rev-vdW-DF2 gives the AlNb4GeC2(11-20) surface (P-6m2, no. 187) (d_slab = 7.9 Å) a D(E) averaged from about 0.2 eV below to about 0.2 eV above EF of 0.626 states/eV per atom.
PBEsol gives the IrSr3N3(0001) surface (P63/m, no. 176) (d_slab = 7.9 Å) a computed Eg of 0.00 eV.
vdW-DF2 predicts that a substitutional Cu impurity at the Ir site (CuIr) (site 1 of 4) in Ir9HfSc2 (P4/mmm, no. 123) (1 of 18 replaced) (remark: doubtful: it includes the strain energy of another functional's geometry) has a substitution energy of 0.56 eV.
SCAN predicts that the WMgCa2N4(110) surface (Pmn21, no. 31) (d_slab = 9.5 Å) has an ionization potential of 3.69 eV.
HSE06 gives a substitutional W impurity at the Co site (WCo) in AlFeCo2 (Fm-3m, no. 225) (1 of 16 replaced) a D(E) averaged from about 0.4 eV below to about 0.4 eV above EF of 0.249 states/eV per atom, a near-EF spin polarization of 3.05 %, a net magnetic moment of the simulation cell (spin only) of 42.96 μB and a maximum atom-resolved spin moment of 3.243 μB.
Measurements on Ni2Si (Pnma) find a work function of 4.9 eV. HSE06 predicts that the Ni2Si(010) surface (Pmmn, no. 59) (d_slab = 5.6 Å) has a work function φ of 4.91 eV.
PET-MAD-S 1.6 (machine-learned potential) predicts that substitutional Zr (ZrPd) in Pd (1 of 27 replaced) has a substitution energy of -4.18 eV.
HSE06 predicts that a neutral Ga-on-Hf antisite (14-fold site) in Hf6CuGa2 (P-62m) (27-atom cell, from the pure elements) (remark: doubtful: it includes the strain energy of another functional's geometry) has a ΔEf of -0.46 eV.
When ZnCu2SiS4 (Pmn21) is measured, the volume is 18.26 Å³/atom (296 K, diffraction). MACE-MPA-0 (machine-learned potential) predicts that ZnCu2SiS4 (Fmm2, no. 42) has a volume per atom of 18.5 A^3/atom.
r2SCAN+D3(BJ)-ATM predicts that a neutral vacant Zr site (VZr) (site 1 of 3) in Zr8NO3 (C2/m, no. 12) (36-atom cell, μi = μi(pure element)) has a ΔEf of 3.57 eV.
HSE12s predicts that the Ga5NiPdSr(010) surface (Imm2, no. 44) (d_slab = 14.2 Å) has a work function φ of 3.88 eV.
HISS gives the NiFe2Mn(100) surface (I4/mmm, no. 139) (d_slab = 6.9 Å) (remark: doubtful: it includes the strain energy of another functional's geometry) a surface formation energy of 1.06 J/m^2.
DD-r2SCANH gives a neutral vacant Te site (VTe) in BiKSTe (R3m, no. 160) (28 atoms/cell) a computed largest spacing between adjacent energy levels near the Fermi level of 1.925 eV and a computed electronic gap between occupied and empty levels of 1.925 eV.
BEEF-vdW predicts that the (11-20) surface of Al4P2AsSb (P3m1) (6.0 Å film) (remark: doubtful: it includes the strain energy of another functional's geometry) has a surface formation energy of 0.69 J/m^2.
r2SCAN predicts that Cd3PbSe3S (Cm, no. 8) has a shear sound speed (polycrystalline) of 1.173 km s⁻¹ and a Debye temperature from elastic constants of 128.7 K.
PBEsol predicts that neutral Nb on the Sn site (NbSn) in SnNb5Ge2 (Fmmm, no. 69) (32 atoms/cell) has a D(E) averaged from about 0.4 eV below to about 0.4 eV above EF of 0.534 states/eV per atom.